Calculated properties

crystal  space group  system  method  remark  result  experiment
PdPtGe  No. 156  -  r²SCAN  -  lattice constant a 4.052 angstrom; c-axis lattice parameter 6.817 angstrom; mass density 12.82 g/cm³; mean NN distance 2.498 angstrom; min. internuclear distance 2.483 angstrom  -
Ga4PAs2Sb  No. 6  neutral antimony vacancy, 32-atom cell, chemical potentials of the pure elements  HSE06  doubtful: it includes the strain energy of another functional's geometry  formation energy E_f 2.58 eV  -
KInO2  No. 166  substitutional aluminum on the indium site, 1 out of 7  HSE06  doubtful: it includes the strain energy of another functional's geometry  substitutional energy -2.73 eV  -
Pt3Ag4  No. 146  neutral nitrogen at an interstitial site, Ag-rich environment, 28 atoms per supercell  HSE06  doubtful: it includes the strain energy of another functional's geometry  formation energy E_f 2.54 eV  -
IrGe  No. 62  (110) surface, 6.0 Å thin film  HSE06  doubtful: it includes the strain energy of another functional's geometry  γ_surf 1.85 J m⁻²  -
RuRh2NiAl4  No. 99  neutral rhodium vacancy (8-fold site), 32-atom cell, chemical potentials of the pure elements  HSE06  doubtful: it includes the strain energy of another functional's geometry  formation energy E_f 3.08 eV  -
GaSF  No. 58  two-dimensional (2D) nanosheet, 3 layers thick  r²SCAN  -  conduction band minimum below the vacuum level 4.81 eV  -
Li3Ba2NbN4  No. 15  (001) surface, 19.1 Å thin film  TASK  -  ionisation energy 2.62 eV  -
Sc4Ru2PdGa  No. 166  substitutional iridium on the ruthenium site, 1 out of 8  r²SCAN  -  lattice constant a 4.588 angstrom; c-axis lattice parameter 22.61 angstrom; average distance from the impurity site to the 8 nearest atoms 2.816 angstrom; volumetric strain based on volume per atom 0.172 %  -
Si4C  No. 44  neutral silicon vacancy (site 5 of 5), C-rich environment, 30 atoms per supercell  GGA-PBEsol  -  formation energy E_f 2.36 eV  -
hexagonal niobium diboride  -  -  r²SCAN  -  lattice constant a 3.101 angstrom; c-axis lattice parameter 3.324 angstrom  a = 3.111, c = 3.267 Å (AlB2-type hexagonal, ceramic, X-ray diffraction)
In5P4Sb  Imm2  (100) surface, 8.5 Å film  mTASK  -  conduction band minimum below the vacuum level 3.00 eV  -
Y2Fe3Si  No. 194  -  GGA-PBEsol  without LO-TO splitting  top zone-centre optical mode 295 1/cm  -
MgAuInTe3  No. 1  -  MACE-MPA-0+D3(BJ) (machine-learned potential)  -  mean atomic volume 32.9 A^3/atom  -
Hf2NbTe2  I4/mmm  neutral Hf vacancy, 25-atom cell  r2SCAN+D3(BJ)  -  mean radial displacement of the defect's first coordination shell (positive outward) -0.037 angstrom; maximum host-atom displacement 0.107 angstrom  -
rock-salt barium polonide  -  substitutional rubidium on the barium site, 1 out of 16  r2SCAN+D3(BJ)-ATM  -  substitutional energy 2.79 eV  -
Pb4Ti2ZrSnO12  No. 42  -  SevenNet-0 (machine-learned potential)  -  enthalpy of formation -2.15 eV atom⁻¹  -
Ti6N5  No. 12  (110) surface, 8.5 Å thin film  r2SCAN+D3(BJ)-ATM  -  vacuum work function 3.25 eV  -
Hf3Zr4N7  No. 146  substitutional carbon on the nitrogen site (site 2 of 3), 1 out of 14  MACE-MPA-0 (machine-learned potential)  -  substitutional energy 1.21 eV  -
CoPdNi3  No. 8  -  HISS  -  computed bandgap energy 0.00 eV  -
Ba2UCuO6  No. 87  (100) surface, 8.5 Å thin film  GGA-PBEsol  -  magnetization M 0.10 μ_B/atom  -
ScGaO3  No. 194  neutral hydrogen at an interstitial site, 30-atom cell, chemical potentials of the pure elements  GGA-PBEsol  -  formation energy E_f 1.02 eV  -
Au6Cu7  No. 166  (10-11) surface, 8.4 Å thin film  HSE06  -  vacuum work function 4.60 eV  -
Nb5Al3  -  (101)-oriented film, roughly 11 angstroms thick  r²SCAN  -  density of states N(E) averaged over approximately EF ± 0.2 eV 0.812 states/eV per atom  -